First-principles data

[RPBE+D3] B1 BaTe, (110)-oriented surface, 19.7 Å thick film: ionization energy = 3.85 eV; vs experiment: BaTe (cubic, Fm-3m): ionisation energy 4.8 eV (298 K, photoelectric threshold)
[vdW-DF2] gallium sulfide (GaS), neutral point defect V_S in a sheet, 36-site supercell: ionization energy = 5.92 eV
[HSE06@PBE] gallium aluminum phosphide (Ga₂AlP₃) (P3m1), (112̄0)-oriented surface, 7.8 Å thick film: ionization energy = 5.98 eV
[DFT (PBEsol)] bismuth antimonide (BiSb) (R3m), (112̄0)-oriented surface, 6.7 Å thick film: ionization energy = 4.52 eV
[DFT (PBE)] In₂SeS (Pmn2₁), (100)-oriented surface, 8.2 Å thick film: ionization energy = 5.72 eV
[PW91] wurtzite InN (P6₃mc), (112̄0)-oriented surface, 3.6 Å thick film: ionization energy = 5.53 eV
[DFT (PBE)] MgSiN₂, slab cut parallel to the (110) plane, thickness ≈ 10 Å, indices referred to the ordered cell, Ge substituted for the outermost Mg: ionization energy = 5.42 eV
[DFT (PBE)] Bi₂As₂S₃Te₃, atomically thin sheet (remark: doubtful): ionization energy = 5.88 eV
[optB88-vdW] Ge₂SSe (Pmc2₁), atomically thin sheet, 1L nanosheet: ionization energy = 5.14 eV; vs experiment: Ge2SSe (alloy, Pnma): ionisation energy 5.6 eV (XPS)
[DFT (PBE)] In₂NP (P3m1), (112̄0)-oriented surface, 7.8 Å thick film: ionization energy = 5.25 eV
[DFT (PBEsol)] yttrium scandium indium nitride (Y₃Sc₂InN₆), slab cut parallel to the (010) plane, film thickness ca. 7 Å, Miller indices {110} in the underlying tetragonal lattice, La substitution at the outermost Y positions: ionization energy = 2.08 eV
[DFT (PBE)] K4NaCl5 (C2/m), (100) surface, 19.1 Å film: ionization energy = 4.79 eV
[PBE0@PBE] W₂Mo₂S₇Se (Pm), atomically thin sheet, 1L nanosheet (remark: doubtful): ionization energy = 6.20 eV
[RPBE] indium aluminum phosphide (In₃AlP₄) (P3m1), (112̄0)-oriented surface, 6.1 Å thick film: ionization energy = 5.31 eV
[r2SCAN meta-GGA] niobium molybdenum rhenium sulfide (NbMoReS₆), neutral point defect V_S (next to 2 Mo and 1 Nb) in a sheet, 27-site supercell: ionization energy = 5.85 eV
[HSE06 hybrid DFT] hafnium tin sulfide (HfSnS₄), atomically thin sheet: ionization energy = 7.16 eV